## BiAlSb₂ (P4̄m2, #115)
MACE-MPA-0+D3(BJ) (machine-learned potential) results
remark: doubtful: the cell is unstable against strain in DFT
elastic stiffness c11: 60.11 GPa
elastic stiffness c12: 28.42 GPa
elastic stiffness c13: 37.85 GPa
elastic stiffness c33: 61.53 GPa
elastic stiffness c44: -8.67 GPa

## CoPtNi2 (Pmm2)
PBE results
magnetization M: 0.91 Bohr magnetons per atom

## calcite-type iron(II) carbonate, AFM, alternating (101̄0) planes
HSE03 results
maximum site-projected spin moment: 3.484 μB
measured: FeCO3 (calcite type, R-3c): ordered moment 5 μB (for Fe, neutron diffraction)

## Co2Cu3 (R-3m), +3% biaxial strain in the (0001) plane, other dimensions held
PBEsol results
magnetization M: 0.63 Bohr magnetons per atom

## HfMo₂N₃ (C2/m, #12)
optB86b-vdW results
density of electronic states g(E) within roughly 0.4 eV on either side of the Fermi level: 0.363 states/eV per atom

## InAlN₂ (P3m1, #156), (0001) plane strained biaxially by -0.75%
HSE06@PBE results
calculated band gap: 2.13 eV
measured: Al0.5In0.5N (alloy, wurtzite, P63mc): optical gap 2.56 eV (film, sputtered on sapphire, degenerate n-type 10^20-10^21 cm-3, Burstein-Moss shifted)

## GeSi₂N₄ (Cc, #9), under uniaxial strain of -3% in the [001] direction
MACE-MPA-0 (machine-learned potential) results
V/N: 10.2 Å³ per atom

## Th₅Sn₃ (P6₃/mcm, #193)
r²SCAN results
V/N: 31.3 Å³ per atom
measured: volume 30.53 Å³/atom (diffraction)